Task: estimate the PET-MAD-S 1.6+D3(BJ) (machine-learned potential) result for Ag4Mg2Ge2Te5S3 (P1, #1).
Answer: volume 27.2 Å³/atom

Task: estimate the SevenNet-0+D3(BJ) (machine-learned potential) result for CdCl2 (cadmium chloride) (R-3m, #166).
Answer: volume 25.4 Å³/atom
Measurements on CdCl2 (R-3m) find a volume of 24.94 Å³/atom (diffraction).

Task: estimate the LDA result for MgZn2O3 (C2/m, #12).
Answer: volume 9.3 Å³/atom

Task: estimate the GGA-PBE result for rhombohedral barium titanate.
Answer: volume 13.5 Å³/atom
In experiments on it, the volume is 12.84 Å³/atom (diffraction).